ZrGa3 (space group I4/mmm) by r²SCAN -> average volume per atom 17 A^3/atom [experiment: volume = 17.21 Å³/atom (diffraction)]
CaCu5-type SrCu5 (space group P6/mmm), -2% biaxial strain in the (0001) plane by PET-OMAD-S (machine-learned potential) -> average volume per atom 15 A^3/atom [experiment: unstrained SrCu5 (P6/mmm): volume = 16.21 Å³/atom (diffraction)]
Ba3SrTa2O9 (space group P6_3/mmc), -0.8% isotropic strain within the (10-10) plane by PBEsol -> average volume per atom 16 A^3/atom [experiment: unstrained Ba3SrTa2O9 (P63/mmc): volume = 16.34 Å³/atom (diffraction)]
BaSi2 (space group P6/mmm) by r2SCAN+D3(BJ) -> average volume per atom 25 A^3/atom [experiment: volume = 26.87 Å³/atom (diffraction)]
FeNi5O6 (space group C2/m) by SevenNet-0 (machine-learned potential) (remark: not the ground state) -> average volume per atom 10 A^3/atom
CdZn5S6 (space group P3m1) by PBEsol -> average volume per atom 20 A^3/atom
ScAl2N3 (space group P3m1), +2% isotropic strain within the (0001) plane by PBEsol -> average volume per atom 12 A^3/atom
HfSnO4 (space group P-4m2) by SevenNet-l3i5+D3(BJ) (machine-learned potential) -> average volume per atom 11 A^3/atom
HgCl2 (space group P4_2/nmc) by rev-vdW-DF2 -> average volume per atom 28 A^3/atom [experiment: HgCl2 (Pnma): volume = 27.37 Å³/atom (diffraction)]
Ti6AgAu (space group P4/mmm), P4/mmm chemical order, 67% hetero-pairs by PBE -> average volume per atom 17 A^3/atom
C15 ZrV2 (space group Fd-3m) by r2SCAN+SOC -> average volume per atom 16 A^3/atom [experiment: volume = 17.23 Å³/atom (diffraction)]
PbGe2Te3 (space group P-3m1) by PBEsol -> average volume per atom 28 A^3/atom
TaNb6C7 (space group R-3m) by PBE -> average volume per atom 11 A^3/atom
CsCl-type LaHg (space group Pm-3m) by vdW-DF-cx -> average volume per atom 28 A^3/atom [experiment: volume = 28.85 Å³/atom (diffraction)]
Ba2OS (space group P3m1) by MACE-MPA-0 (machine-learned potential) -> average volume per atom 35 A^3/atom
L12 CoNi3 (space group Pm-3m) by PBEsol -> average volume per atom 10 A^3/atom
Cs2AgSbBr6 double perovskite (space group Fm-3m), -1% isotropic strain within the (001) plane by r²SCAN -> average volume per atom 35 A^3/atom
PtSi (space group P4/nmm) by r²SCAN -> average volume per atom 15 A^3/atom [experiment: PtSi (Pnma): volume = 14.95 Å³/atom (diffraction)]
MgB2Cl8 (space group P-3m1) by PET-OMat-S+D3(BJ) (machine-learned potential) -> average volume per atom 25 A^3/atom
ZrNiSi2 (space group P4/mmm) by MACE-MPA-0 (machine-learned potential) -> average volume per atom 14 A^3/atom
Zr3Mo3GaSn (space group R3), ε_[1-100] = +2.25%, uniaxial by PBEsol -> average volume per atom 18 A^3/atom
ordered Mg0.375Zn0.625O (space group P3m1), ε_[1-100] = +1%, uniaxial by rigid-ion Morse (force field) -> average volume per atom 12 A^3/atom
In6N5P (space group P3m1) by PBEsol -> average volume per atom 17 A^3/atom
Cd4SSeTe2 (space group Pm) by SevenNet-0 (machine-learned potential) -> average volume per atom 32 A^3/atom